PBE predicts that the (110) surface of YCu (Pm-3m) (9.7 Å film) has an electron work function of 3.23 eV. PBEsol gives the (010) facet of orthorhombic ordered Hf$_{0.5}$Zr$_{0.5}$C (Pmmn, no. 59) (4.6-Å-thick slab) (remark: doubtful) an electron work function of 3.10 eV. PBEsol gives the (001) facet of ZrSi2-type hafnium digermanide (5.6-Å-thick slab) an electron work function of 4.29 eV. PBE predicts that the (100) facet of orthorhombic O$_{4}$TaW (Cmmm, no. 65) (7.0-Å-thick slab) has an electron work function of 4.84 eV. optB88-vdW gives a (110)-oriented film of silicon(IV) oxide (thickness ≈ 9 Å, Se substituted for the outermost O) an electron work function of 3.35 eV. PBE gives the (0001) surface of hcp Co (P63/mmc) (10.1 Å film) an electron work function of 4.95 eV. Measurements on it find a work function of 5.2 eV (single crystal, (0001) face, angle-resolved photoemission). WC predicts that a (001)-oriented film of Al$_{2}$Ti (thickness ≈ 12 Å, Si substituted for the outermost Al) has an electron work function of 3.95 eV. PBE gives the (100) facet of orthorhombic manganese monoarsenide (Pnma, no. 62) (10.8-Å-thick slab) an electron work function of 4.77 eV. vdW-DF-cx predicts that the (001) facet of orthorhombic Ir$_{2}$Pd$_{3}$ (Immm, no. 71) (6.8-Å-thick slab) has an electron work function of 4.87 eV. PBE predicts that a (010)-oriented film of AlGa$_{2}$P$_{3}$ (roughly 12 Å in thickness, a {110} face of the cubic parent, outermost phosphorus substituted with nitrogen) has an electron work function of 4.93 eV. LDA gives the (10$\bar{1}$0) facet of trigonal HfN$_{3}$Zr$_{2}$ (P$\bar{3}$m1, no. 164) (11.0-Å-thick slab) an electron work function of 4.00 eV. PBEsol predicts that the (001) facet of monoclinic CoRh (C2/m, no. 12) (7.9-Å-thick slab) has an electron work function of 4.91 eV. r2SCAN predicts that the (110) surface of PtNiSi2 (Pmc21) (8.8 Å film) has an electron work function of 4.87 eV. PBE gives the (100) facet of tetragonal FePdSi$_{2}$Zr (I$\bar{4}$m2, no. 119) (3.9-Å-thick slab) (remark: doubtful) an electron work function of 4.52 eV. LDA gives the (110) facet of orthorhombic aluminium antimonide (Cmcm, no. 63) (12.5-Å-thick slab) an electron work function of 4.83 eV. Experimentally, AlSb (F-43m) has a work function of 4.86 eV (single crystal, (110) face, 300 K). PBEsol predicts that a (0001)-oriented film of Fe$_{3}$Ni$_{2}$ (roughly 8 Å in thickness, a {111} face of the cubic parent, outermost iron substituted with molybdenum) (remark: doubtful) has an electron work function of 3.04 eV. PBEsol gives the neutral point defect Va$_{Cd}$ (site 2 of 2) in a sheet of AsCd$_{2}$PSe$_{6}$ (supercell size: 30 atoms) an electron work function of 5.91 eV. PBE predicts that the (100) facet of orthorhombic ordered NiGe$_{0.5}$Si$_{0.5}$ (Pmn2$_{1}$, no. 31) (5.1-Å-thick slab) has an electron work function of 4.50 eV. PBE gives the (001) facet of rock-salt hafnium(IV) carbide (4.7-Å-thick slab) an electron work function of 3.01 eV. Experimentally, HfC (Fm-3m) has a work function of 4.63 eV. PBEsol predicts that the (110) facet of full-Heusler Co$_{2}$MnSi (5.9-Å-thick slab) has an electron work function of 4.84 eV. PBE gives the (001) facet of monoclinic CoGeNiSi (P2$_{1}$, no. 4) (13.8-Å-thick slab) an electron work function of 4.48 eV. PBE predicts that a (100) film of PdSn (about 9 Å thick, with Ge for the outermost Sn) has an electron work function of 4.48 eV. LDA gives the (010) surface of marcasite FeTe2 (Pnnm) (12.2 Å film) (remark: doubtful) an electron work function of 4.96 eV. PBE+D3 gives the (100) facet of tetragonal AsGa$_{2}$InSb$_{2}$ (I$\bar{4}$m2, no. 119) (11.0-Å-thick slab) an electron work function of 4.29 eV.